DFT results

Within DFT (PBE), rhombohedral KLiBi2O6 (space group R3m) (remark: without LO-TO splitting) is found to have a highest phonon wavenumber at q = 0 (without LO–TO splitting) of 563 1/cm.
AsTaCl8 (space group P2) was studied in PBE+D3(BJ), where its average distance from the As site to its 2 nearest neighbors equals 2.198 Å.
Within HSE06@PBE, 4H-SiC (space group P63mc) (+2.25% biaxial strain in the (0001) plane) is found to have a calculated minimum direct band gap of 4.357 eV. Measurements on unstrained SiC (cubic, F-43m) find a smallest direct gap of 6.0 eV (300 K).
Within HSE06 hybrid DFT, tetragonal KLaInTaO6 (space group P4mm) is found to have a calculated minimum direct band gap of 3.777 eV.
Ti2HgN2 (space group P4mm) was studied in PET-OMAD-S (machine-learned potential), where its mean atomic volume equals 15.9 Å³/atom.
orthorhombic KAuO2 (space group Cmcm) (uniaxial strain ∥ [001]: -2%) was studied in DFT (PBE), where its calculated Eg equals 1.54 eV.
Within optB88-vdW, orthorhombic SnTe5 (space group Cmcm) (remark: doubtful) is found to have an electronic density of states near the Fermi level (within about 0.4 eV) of 0.548 states/eV per atom.
tetragonal Y2Ti2O3S3 (space group P-4m2) (P = 2.5 GPa) was studied in DFT (PBE), where its electronic density of states near the Fermi level (within about 0.2 eV) equals 0.499 states/eV per atom, its spin polarization near the Fermi level equals -12.51 % and its maximum spin magnetic moment on a single atom equals 0.251 μB.
D022 NbPd3 (space group I4/mmm) (-0.8% biaxial strain in the (100) plane) was studied in DFT (PBE), where its electronic density of states near the Fermi level (within about 0.2 eV) equals 0.493 states/eV per atom, its mean Fermi speed equals 4.427 10⁵ m/s, its strain energy equals 1.524 meV/atom and its average in-plane stress (tensile positive) equals -1.894 GPa.
trigonal ZrW2MoN4 (space group P3m1) (uniaxial strain ∥ [11-20]: +1%) was studied in r2SCAN meta-GGA, where its mean atomic volume equals 10.6 Å³/atom.
monoclinic SnGeSi (space group Cm) was studied in DFT (PBEsol), where its formation enthalpy equals 0.07 eV per atom.
CrTaO2S2 (space group Cmmm) was studied in DFT (PBE), where its electronic density of states near the Fermi level (within about 0.2 eV) equals 0.372 states/eV per atom, its spin polarization near the Fermi level equals 54.91 % and its maximum spin magnetic moment on a single atom equals 2.694 μB.
Within revPBE, Zr3Si3N8 (space group R3) (on the lattice of Ge3Si3N8) is found to have a calculated Eg of 1.73 eV.
Within DFT (PBEsol), tetragonal FeCo2 (space group I4/mmm) is found to have a mean atomic volume of 10.7 Å³/atom.
Within PET-OMAD-S (machine-learned potential), hexagonal CuIr (space group P-6m2) (remark: without LO-TO splitting) is found to have a highest phonon wavenumber at q = 0 (without LO–TO splitting) of 246 1/cm.
Within PET-OMAD-S (machine-learned potential), orthorhombic TiGeSi (space group Fdd2) is found to have a mean atomic volume of 14.6 Å³/atom.
trigonal ordered InP0.5Sb0.5 (space group P3m1) (uniaxial strain ∥ [0001]: +1%) was studied in DFT (PBE), where its lowest Γ-point phonon frequency excluding acoustic modes (imaginary reported as negative) equals 38.51 1/cm.
hcp La was studied in PBE+SOC, where its electronic density of states near the Fermi level (within about 0.2 eV) equals 1.954 states/eV per atom and its mean Fermi speed equals 2.941 10⁵ m/s.
tetragonal Sc6InAlN8 (space group P-42m) was studied in PET-OMAD-S (machine-learned potential), where its second-order elastic constant C44 equals 66.67 GPa, its Poisson's ratio from the Hill-averaged bulk and shear moduli equals 0.354, its aggregate compressional wave velocity VP equals 7.287 km/s, its polycrystalline transverse sound velocity equals 3.467 km/s and its Debye temperature from elastic constants equals 483.9 K.
rhombohedral YAlPAs (space group R3m) was studied in PET-OMat-S (machine-learned potential), where its mean atomic volume equals 26.8 Å³/atom.
Within GLLB-SC, marcasite-type FeSe2 (space group Pnnm) is found to have a calculated Eg of 0.89 eV. Experimentally, it has a band gap of 0.9 eV.
monoclinic TiSi3O8 (space group C2/m) was studied in DFT (PBE), where its mean atomic volume equals 8.7 Å³/atom.
rock-salt InN (space group Fm-3m) was studied in rVV10 (remark: doubtful), where its electronic density of states near the Fermi level (within about 0.2 eV) equals 0.030 states/eV per atom.
Within r2SCAN meta-GGA, orthorhombic ZnB2CSi (space group Pmn21) (uniaxial strain ∥ [100]: +2.4%) is found to have a calculated Eg of 0.00 eV.
Within MACE-MPA-0 (machine-learned potential), rhombohedral AlGaSe3 (space group R32) is found to have a polycrystalline shear modulus in the Voigt-Reuss-Hill approximation of 23.01 GPa, a Young's modulus E in the Hill approximation of 61.91 GPa, a second-order elastic constant C11 of 106.2 GPa, a second-order elastic constant C12 of 59.47 GPa, a second-order elastic constant C13 of 38.50 GPa and a second-order elastic constant C33 of 115.0 GPa.
GaAlSb2 (space group R3m) (-4.5% uniaxial strain along [11-20]) was studied in DFT (PBEsol), where its mean transverse normal strain equals 1.100 %.
hexagonal ordered Ge0.5Si0.5O2 (space group P63) ((0001)-plane biaxial strain: -1.5%, cell clamped out of plane) was studied in DFT (PBE), where its average nearest-neighbor distance ⟨dNN⟩ equals 1.643 Å, its minimum distance from Si to its nearest neighbors equals 1.612 Å and its distance from silicon to the furthest atom in its first coordination sphere equals 1.634 Å.
Within MACE-MPA-0 (machine-learned potential), AlB3N3P (space group Pmm2) (remark: doubtful: it includes the strain energy of another functional's geometry) is found to have a formation enthalpy of -0.54 eV per atom.
Within PET-OMAD-S (machine-learned potential), trigonal AuCu2Br3 (space group P3m1) is found to have a mean atomic volume of 23.5 Å³/atom.
rhombohedral Mg4Zn3O7 (space group R3m) (P = 2 GPa) was studied in DFT (PBE), where its calculated Eg equals 2.23 eV.
double perovskite Ba2FeMoO6 (space group Fm-3m) was studied in LDA+U, where its electronic density of states near the Fermi level (within about 0.2 eV) equals 0.175 states/eV per atom, its spin polarization near the Fermi level equals -98.60 % and its maximum spin magnetic moment on a single atom equals 3.964 μB. As measured, it has an ordered moment of 4.1 μB (for Fe, give or take 0.1, at 10 K, by neutron diffraction, on a powder).
Within MACE-MPA-0 (machine-learned potential), trigonal Cd6S5Te (space group P3m1) (under biaxial strain of -0.75% in the (0001) plane) is found to have a mean atomic volume of 27.7 Å³/atom.